Calculated properties

With MACE-MPA-0 (machine-learned potential), we obtain for TaWMoRu (space group F-43m) an energy of formation of -0.09 eV/atom.
Calculations on Cu₂ScAlO₄ (space group P-3m1, no. 164) with r2SCAN yield a shear modulus (Hill average) of 60.41 GPa, a Young's modulus (Hill average) of 161.4 GPa, an elastic constant C11 of 239.9 GPa, an elastic constant C12 of 83.54 GPa and an elastic constant C13 of 105.2 GPa.
With PET-OMat-S (machine-learned potential), we obtain for MgZnSn4O10 (space group Amm2) (-2% biaxial strain in the (001) plane) an energy relative to the unstrained cell of 8.067 meV/atom and a mean in-plane stress, positive in tension of -5.033 GPa.
Calculations on ordered Ta₀.₄Nb₀.₆P (space group Immm, no. 71) with r2SCAN yield an energy of formation of -0.62 eV/atom.
Calculations on SnPb3Se3Te (space group Pm) with LDA yield an energy of formation of -0.42 eV/atom.
Calculations on TiCo (space group P-6m2, no. 187) with LDA yield a density of states within about 0.2 eV of the Fermi level of 1.309 states/eV per atom and a mean Fermi velocity of 2.279 10⁵ m/s.
With PET-OMAD-S (machine-learned potential), we obtain for Pb2HfSnO6 (space group P4/mmm) (at 5 GPa) a volume of 13.3 Å³/atom.
With PBEsol, we obtain for a two-dimensional (2D) nanosheet of VWS₂Se₂ a density of states within about 0.2 eV of the Fermi level of 0.589 states/eV per atom.
With PBEsol, we obtain for Pb3STe2 (space group Cmcm) (remark: doubtful: the gap is so narrow that the bands may be inverted) a mean electron mass of 0.15 m_e.
With PBE0@PBE, we obtain for ordered Hf₀.₄Zr₀.₆O₂ (space group C2/m, no. 12) ([001], [010] shear strain component = +4.5%) a computed smallest direct gap of 6.289 eV.
Calculations on WGe₂ (space group I4/mmm, no. 139) (at p = 4.5 GPa) with RPBE yield a density of states within about 0.2 eV of the Fermi level of 0.287 states/eV per atom and a mean Fermi velocity of 4.584 10⁵ m/s.
Calculations on HfZrCrN3 (space group Imm2) with SevenNet-l3i5 (machine-learned potential) yield a volume of 11.1 Å³/atom.
With rev-vdW-DF2, we obtain for RbNb₂O₅ (space group Cmmm, no. 65) (under biaxial strain of -1.5% in the (001) plane) a volume of 12.5 Å³/atom.
With LAK, we obtain for LaLuTaNbO₈ (space group P2, no. 3) (+2% biaxial (010) strain at constant perpendicular cell length) a computed band gap of 4.06 eV.
With LDA, we obtain for Ga₃Se₂S (space group Cm, no. 8) a volume of 22.8 Å³/atom.
Calculations on KYHf2O6 (space group I-42m) with MACE-MPA-0+D3(BJ) (machine-learned potential) yield a volume of 13.2 Å³/atom.
With PET-MAD-S 1.6 (machine-learned potential), we obtain for NaTl-type LiGa a volume of 14.8 Å³/atom. In the lab, it shows a volume of 14.67 Å³/atom (diffraction).
With AM05, we obtain for CaTiO3 (space group R3m) an energy of formation of -3.31 eV/atom. In experiments on CaTiO3 (Pnma), the formation enthalpy is -1660.6 kJ/mol (298 K).
With HSE06@PBE, we obtain for GeSi₂O₆ (space group C2, no. 5) (uniaxial [001] strain of +2%) a computed smallest direct gap of 6.821 eV.
With LDA, we obtain for TaReS₂Se₂ (space group P3m1, no. 156) a net moment of 0.00 μB/atom.
With SevenNet-0 (machine-learned potential), we obtain for Mg2ZrGeO6 (space group R3) a bulk modulus of 139 GPa.
Calculations on CoNi₂Cu (space group R3m, no. 160) (uniaxial [11-20] strain of +2.4%) with r2SCAN+rVV10 yield a density of states within about 0.2 eV of the Fermi level of 1.004 states/eV per atom, a mean Fermi velocity of 3.058 10⁵ m/s, a spin polarisation near the Fermi level of -70.85 % and a largest spin moment on one atom of 1.960 μB.
With PBEsol, we obtain for MoN (space group P6₃/mmc, no. 194) (under biaxial strain of -1.6% in the (0001) plane) a volume of 9.6 Å³/atom. Experimentally, unstrained MoN (P63mc) has a volume of 10.01 Å³/atom (diffraction).
With SevenNet-0 (machine-learned potential), we obtain for Ru₃Co₆Ni₅ (space group P3m1, no. 156) a shear modulus (Hill average) of 55.30 GPa, a Young's modulus (Hill average) of 153.0 GPa, an elastic constant C11 of 299.5 GPa, an elastic constant C12 of 211.9 GPa, an elastic constant C13 of 157.6 GPa and an elastic constant C33 of 324.4 GPa.